Simulation summary

Task: estimate the r2SCAN+rVV10 result for KYTe₂ (space group R3̄m).
Answer: formation energy -1.67 eV per atom

Task: estimate the r2SCAN+D4 result for C17H17O2N (space group P-1).
Answer: rigidity modulus 3 GPa and E-modulus 8 GPa

Q: What does r2SCAN meta-GGA give for a (121)-oriented surface of Mn₁₂Ge₅ (space group I4/m)?
A: The γ_surf is 1.19 J/m^2.

Task: estimate the r2SCAN meta-GGA result for the (0001) surface of ThSc2 (space group R-3m).
Answer: γ_surf 1.22 J/m^2

Task: estimate the r2SCAN meta-GGA result for AlRu₂O₆ (space group P4₂/mnm).
Answer: maximum on-site magnetic moment 1.22 μB, saturation magnetic polarisation J_s 0.00 T, magnitude of the spin polarization at the Fermi level 0.00 % and E(lowest non-FM order) − E(FM) -163 meV per magnetic atom

Q: What does r2SCAN+rVV10 give for In₄As₃Te (space group I4̄2m)?
A: The formation energy is -0.27 eV per atom.

Task: estimate the r2SCAN meta-GGA result for a (101̄0)-oriented surface of HfNbInC (space group P3̄m1).
Answer: γ_surf 1.86 J/m^2

Task: estimate the HSE06 hybrid DFT result for SrBi₂O₆ (space group P3̄1m).
Answer: calculated minimum direct energy gap 2.95 eV

Task: estimate the r2SCAN+rVV10, against HSE06's band edges result for an O-site vacancy (VO) in TiGeO₃ (space group R3̄).
Answer: donor CTL below the CB minimum 0.79 eV and depth of the defect's deepest level from the nearer band edge 0.89 eV

Q: What does r2SCAN meta-GGA give for TlGaTe₂ (space group I4/mcm)?
A: The total magnetic moment per atom is 0.00 μ_B/atom.

Task: estimate the r2SCAN meta-GGA result for Ba₂Sr(PO₄)₂ (space group R3̄m).
Answer: bulk modulus K 83 GPa

Q: What does r2SCAN meta-GGA give for a (116)-oriented surface of LiAu₇Al₂ (space group I4/mmm)?
A: The γ_surf is 0.90 J/m^2.

Q: What does HSEsol give for Mg₂CdTeSe₂ (space group Cmc2₁)?
A: The calculated minimum direct energy gap is 2.74 eV, the bandgap calculated with spin–orbit coupling (SOC) is 2.55 eV, the density ρ is 4.33 g/cm³ and the formation energy with respect to competing phases is 60 meV atom⁻¹.

Q: What does HSE06 hybrid DFT give for Mg2Te3O8 (space group C2/c)?
A: The calculated minimum direct energy gap is 4.86 eV.

Task: estimate the r2SCAN meta-GGA result for FeAlO₃ (space group R3c).
Answer: mean atomic volume 9.2 Å³ per atom
In the lab, FeAlO3 (Pna21) shows a volume of 9.82 Å³/atom (30 K, diffraction).

Task: estimate the r2SCAN+rVV10 result for a (001)-oriented surface of LiSb₃O₄Cl₂ (space group Amm2) (remark: may be polar).
Answer: γ_surf 0.48 J/m^2